DFT results

PdGe (palladium monogermanide) (P2₁3), at 15 gigapascals by PBEsol => density of states within about 0.2 eV of the Fermi energy 0.304 states/eV per atom
MgPb₄SSe₄ (R3m) by PET-OMAD-S (machine-learned potential) => lowest zone-center optical phonon frequency (negative if imaginary) -40.66 cm-1
ZnTl₂SiP₄ (I-42m) by WC => me* 0.05 mₑ
NiAg₂ (I4/mmm) by PET-OMat-S (machine-learned potential) => volume per atom 15 Å³ per atom
RbAgC₂ (P4/mmm) by PBE0 => calculated energy band gap 4.4 eV
wurtzite gallium monoarsenide, biaxially strained by -3% in the (11-20) plane by LDA => volume per atom 21 Å³ per atom [measured: unstrained GaAs (F-43m): volume = 22.59 Å³/atom (diffraction)]
Sc₂MgZn (P4/mmm) by HSEsol => calculated energy band gap 0.0 eV
Mg₂Ag₂Ga₂Se₃S₃ (P1) by r2SCAN0 => energy relative to the composition-weighted average of MgAgGaSe₃ and MgAgGaS₃ in their Cm forms 4.826 meV atom⁻¹
Y₅ScN₆ (C2/m) by PET-MAD-S 1.6 (machine-learned potential) (remark: without LO-TO splitting) => highest optical phonon frequency at Γ 576 cm-1
CsLi₂BiBr₆ (R-3), biaxially strained by -0.5% in the (10-10) plane by HSE06 => calculated minimum direct energy gap 4.304 eV
Hf2ZrTa3Mn6 (Cmmm) by SevenNet-l3i5 (machine-learned potential) => polycrystalline transverse sound velocity 1.377 km s⁻¹, Debye temperature from elastic constants 187.7 K
ZrCu₃S₄ (P-43m), lattice parameters set to TiCu₃S₄ values by r2SCAN (remark: doubtful: the average over energy may be far from the value at the Fermi level itself, and can even change the other way) => density of states within about 0.2 eV of the Fermi energy 0.946 states/eV per atom
CaMg₂Pd₃ (P4/mmm) by HSE06 (remark: doubtful) => density of states within about 0.2 eV of the Fermi energy 0.295 states/eV per atom
CaFeCoP₂ (I-4m2), lattice parameters set to BaFeCoP₂ values by PBEsol+DMFT => largest persistent d-electron local moment in the paramagnet 0.186 Bohr magnetons, largest unscreened (instantaneous) d-shell local moment 1.737 Bohr magnetons, effective mass enhancement 1.225
NaLiCdO2 (P3m1) by PBEsol => volume per atom 12 Å³ per atom
K₂AlGaSe₄ (I-4) by LDA => volume per atom 27 Å³ per atom